Simulation summary

SrCu2O3 (Pmmn), -1.5% uniaxial strain along [001] / r2SCAN / volume 13.0 Å^3/atom
zircon-type TiSiO4 / MS1 / volume 9.8 Å^3/atom
Mg3RhCu2 (P-3m1) / PBEsol / volume 14.9 Å^3/atom
BaNiSn3 (I4mm), +1% (001) biaxial strain / PBEsol / volume 25.1 Å^3/atom
MgCdGe2P3As (P1), +3% uniaxial strain along [010] / r2SCAN / volume 23.1 Å^3/atom
Zr2ZnN (Cmcm) / HISS / volume 15.5 Å^3/atom
Cu2GeSTe2 (Imm2) / BEEF-vdW / volume 25.2 Å^3/atom
CaPdF6 (Fm-3m) / HSE06 / volume 17.8 Å^3/atom [experiment: CaPdF6 (R-3): volume 14.18 Å³/atom (diffraction)]
Rb3Bi3Te2SSe3 (Cm) / PBEsol / volume 32.9 Å^3/atom
HfTeH2 (R3m) / r2SCAN / volume 13.8 Å^3/atom
YSc2Al2N5 (Cm) / PET-OMAD-S+D3(BJ) (machine-learned potential) / volume 10.5 Å^3/atom
ScTe (P63/mmc) / r2SCAN / volume 25.4 Å^3/atom [experiment: volume 24.71 Å³/atom (293 K, diffraction)]
B2 VRu (Pm-3m) / TM / volume 13.3 Å^3/atom [experiment: volume 13.37 Å³/atom (diffraction)]
TaV2Mn (Immm) / TM / volume 13.7 Å^3/atom
ordered Hg0.8Cd0.2Se0.4Te0.6 (Imm2) / PET-OMat-S (machine-learned potential) / volume 34.3 Å^3/atom
B1 SrO / rigid-ion Morse (force field) / volume 17.0 Å^3/atom [experiment: volume 17.18 Å³/atom (diffraction)]